Calculations on Ni3N (P-6m2) (on the lattice of Mn3N) with PBEsol yield a lowest optical phonon at the zone centre (negative if imaginary) of 121.5 cm⁻¹.
Calculations on Sn3Ge2Si3 (P3m1) with PBEsol yield a lowest optical phonon at the zone centre (negative if imaginary) of 32.50 cm⁻¹.
Calculations on PbSnO3 (R-3) with r2SCAN yield a computed band gap of 3.58 eV. Measurements on PbSnO3 (Fd-3m) find a band gap of 2.8 eV (powder, UV-vis diffuse reflectance).
Calculations on W3Cu (Immm) with HSE06 yield a computed band gap of 0.00 eV.
Calculations on BaSrAl4S4Se4 (C222) (P = 4 GPa) with PBEsol yield a static dielectric constant of 8.7.
With rMS-RPBEl, we obtain for Sr2AuP (R3m) a volume of 33.6 Å³ per atom.
With PET-OMAD-S (machine-learned potential), we obtain for chalcopyrite ZnSiN2 ((001)-plane biaxial strain: -1%) a volume of 10.1 Å³ per atom.
Calculations on BeCd3STe3 (P3m1) with r2SCAN yield a volume of 30.0 Å³ per atom.
Calculations on Mo2CSi (Pmm2) with PBEsol yield a volume of 12.6 Å³ per atom.
Calculations on Cd2ZnSe3 (Cmc21) with HSE06 yield a computed smallest direct gap of 1.750 eV. In experiments on Cd2ZnSe3 (alloy, P63mc), the band gap is 1.99 eV (295 K, photoluminescence).
Calculations on Cu2Ga2S3Se (Cm) with vdW-DF-C09 (remark: doubtful: it includes the strain energy of another functional's geometry) yield a formation energy of -0.52 eV per atom.
Calculations on ZrAuGa (F-43m) with PET-OMAD-S (machine-learned potential) (remark: without LO-TO splitting) yield a highest zone-center phonon frequency of 200 cm⁻¹.